Calculated properties

With DFT (PBE), we obtain for S substituting for N (site 2 of 3) in Sc3InN4 [Fmmm] (1 in 16) a unit-cell parameter a of 6.501 Å, a lattice constant b of 9.234 Å, a c-axis length of 13.06 Å, a ⟨dNN⟩ (dopant site, 6-fold coordination) of 2.472 Å and a volumetric strain based on volume per atom of 3.241 %.

Calculations on Ta replacing W in WMoO6 [P4mm] (on 1 of 4 sublattice sites) with DFT (PBEsol) yield a unit-cell parameter a of 5.325 Å, a c-axis length of 3.967 Å, a ⟨dNN⟩ (dopant site, 5-fold coordination) of 1.936 Å and a volumetric strain based on volume per atom of 0.870 %.

With DFT (PBE), we obtain for InTe [Fm-3m] a unit-cell parameter a of 6.281 Å, a ρ_calc of 6.499 g/cm3, a mean nearest-neighbour (NN) spacing of 3.140 Å and a separation of the closest pair of atoms of 3.140 Å. In experiments on it, a = 6.154 Å (NaCl type, metastable, retained from high pressure, X-ray powder diffraction). In experiments on InTe (tetragonal, I4/mcm), the density is 6.29 g/cm³.

Calculations on In2GaTe2Se [P3m1] with DFT (PBEsol) yield a unit-cell parameter a of 4.219 Å, a c-axis length of 10.19 Å, a ρ_calc of 6.700 g/cm3, a mean nearest-neighbour (NN) spacing of 2.935 Å and a separation of the closest pair of atoms of 2.854 Å.

With DFT (PBE), we obtain for WMo [P4/mmm] a unit-cell parameter a of 3.173 Å, a c-axis length of 9.526 Å, a ρ_calc of 14.53 g/cm3, a mean nearest-neighbour (NN) spacing of 2.746 Å and a separation of the closest pair of atoms of 2.743 Å.

Calculations on InP [P4/nmm] with PBE+D3(BJ) yield a unit-cell parameter a of 4.510 Å, a c-axis length of 4.177 Å, a ρ_calc of 5.699 g/cm3, a mean nearest-neighbour (NN) spacing of 2.678 Å and an average spacing between neighboring layers of 4.177 Å. Experiment gives InP (zincblende, F-43m) a density of 4.8 g/cm³.

With DFT (PBE), we obtain for Te replacing S in pyrite CuS2 (x_Te = 12.5%) a unit-cell parameter a of 5.954 Å, a mean distance between the dopant and the closest atom of 2.402 Å and a volumetric strain based on volume per atom of 6.968 %.

With DFT (PBEsol), we obtain for PdSn4 [Ccce] a unit-cell parameter a of 6.429 Å, a lattice constant b of 11.44 Å, a c-axis length of 6.410 Å, a ρ_calc of 8.193 g/cm3, a mean nearest-neighbour (NN) spacing of 2.779 Å and a separation of the closest pair of atoms of 2.779 Å. In experiments on it, a = 6.441 Å (298 K, Bond X-ray diffractometry, on the paper's own axes).

Calculations on MnZnSe2 [R3m] with DFT (PBEsol) (remark: not the ground state) yield a unit-cell parameter a of 4.045 Å and a c-axis length of 19.86 Å.

With r2SCAN meta-GGA, we obtain for P substituting for Si (site 3 of 8) in Ge3Si4 [Cm] (12.5% P) a unit-cell parameter a of 12.95 Å, a lattice constant b of 3.929 Å, a c-axis length of 11.60 Å, a ⟨dNN⟩ (dopant site, 4-fold coordination) of 2.373 Å and a volumetric strain based on volume per atom of -0.738 %.

Calculations on Cd replacing In in InGaSSe [R3m] (on 1 of 7 sublattice sites) with PBE+D3(BJ) yield a unit-cell parameter a of 3.823 Å, a c-axis length of 23.52 Å, a ⟨dNN⟩ (dopant site, 4-fold coordination) of 2.612 Å and a volumetric strain based on volume per atom of -0.989 %.

With DFT (PBEsol), we obtain for Hg substituting for Al in In2AlGaAs3Sb [Pm] (1 in 4) a unit-cell parameter a of 6.977 Å, a lattice constant b of 4.165 Å, a c-axis length of 7.416 Å, a ⟨dNN⟩ (dopant site, 4-fold coordination) of 2.632 Å and a volumetric strain based on volume per atom of 0.713 %.

Calculations on HfWO4 [P21] with DFT (PBE) yield a unit-cell parameter a of 5.080 Å, a lattice constant b of 5.041 Å, a c-axis length of 5.328 Å, a ρ_calc of 10.62 g/cm3, a mean nearest-neighbour (NN) spacing of 2.069 Å and an interaxial angle β in the conventional cell of 102.2 deg.

Calculations on P substituting for O in NaNbO3 [R3c] (1 in 18) with DFT (PBE) yield a unit-cell parameter a of 5.642 Å, a c-axis length of 14.18 Å, a mean distance between the dopant and the closest atom of 2.433 Å and a volumetric strain based on volume per atom of 4.472 %.

With DFT (PBE), we obtain for thenardite (Na2SO4) [Fddd] a unit-cell parameter a of 5.934 Å, a lattice constant b of 9.957 Å, a c-axis length of 12.46 Å, a ρ_calc of 2.562 g/cm3, a mean nearest-neighbour (NN) spacing of 1.745 Å and a mean bond length at the S site for 4-fold coordination of 1.496 Å. As measured, it has a = 5.868, b = 9.829, c = 12.302 Å (diffraction, on the paper's own axes) and a density of 2.68 g/cm³ (thenardite).

Calculations on S substituting for N (site 1 of 2) in β-Si3N4 [P63/m] (1 in 16) with DFT (PBE) yield a unit-cell parameter a of 7.843 Å, a c-axis length of 2.961 Å, a ⟨dNN⟩ (dopant site, 3-fold coordination) of 2.158 Å and a volumetric strain based on volume per atom of 4.687 %.

With DFT (PBE), we obtain for As replacing Ge (next to 2 Ge and 2 Si) in SiGe [Pmma] (on 1 of 16 sublattice sites) a unit-cell parameter a of 3.998 Å, a lattice constant b of 3.966 Å, a c-axis length of 11.16 Å, a ⟨dNN⟩ (dopant site, 4-fold coordination) of 2.495 Å and a volumetric strain based on volume per atom of 0.120 %.

Calculations on ScCu2InO4 [P-3m1] with DFT (PBE) yield a unit-cell parameter a of 3.289 Å and a c-axis length of 11.62 Å.

Calculations on Na3BS3 [C2/c] with r2SCAN meta-GGA yield a unit-cell parameter a of 11.71 Å, a lattice constant b of 6.604 Å, a c-axis length of 8.327 Å, a ρ_calc of 2.052 g/cm3, a mean nearest-neighbour (NN) spacing of 2.243 Å and an interaxial angle β in the conventional cell of 117.8 deg. Measurements on Na3BS3 (C2/c) find a = 11.853, b = 6.664, c = 8.406 Å (on the paper's own axes).

With DFT-LDA, we obtain for Ga5Al3N3As5 [P3m1] a unit-cell parameter a of 3.668 Å, a c-axis length of 24.12 Å, a ρ_calc of 4.999 g/cm3, a mean nearest-neighbour (NN) spacing of 2.149 Å and a mean bond length at the As site for 4-fold coordination of 2.361 Å.

With rev-vdW-DF2, we obtain for Sn replacing Ge (next to 3 S) in Ge2SSe [Pmn21] (on 1 of 16 sublattice sites) a unit-cell parameter a of 3.800 Å, a lattice constant b of 10.86 Å, a c-axis length of 4.375 Å, a ⟨dNN⟩ (dopant site, 3-fold coordination) of 2.676 Å and a volumetric strain based on volume per atom of 1.166 %.

With DFT (PBE), we obtain for Cd replacing Al (next to 4 Ag and 8 Al) in AgAl3 [P4/mmm] ((001)-oriented, in-plane biaxial strain of -1%, 1 of 24 sites doped) a unit-cell parameter a of 2.860 Å, a c-axis length of 8.136 Å, a ⟨dNN⟩ (dopant site, 12-fold coordination) of 2.912 Å and a volumetric strain based on volume per atom of 0.850 %.

Calculations on geikielite (MgTiO3) [R-3] with DFT (PBE) yield a unit-cell parameter a of 5.091 Å and a c-axis length of 14.02 Å. In experiments on it, a = 5.054, c = 13.898 Å (geikielite, ilmenite type, 299 K, X-ray diffraction).

With DFT (PBE), we obtain for Al2NP [Cm] (-2.25% biaxial strain in the (10-10) plane, indexed on the ordered cell) a unit-cell parameter a of 6.143 Å, a lattice constant b of 3.411 Å and a c-axis length of 5.664 Å.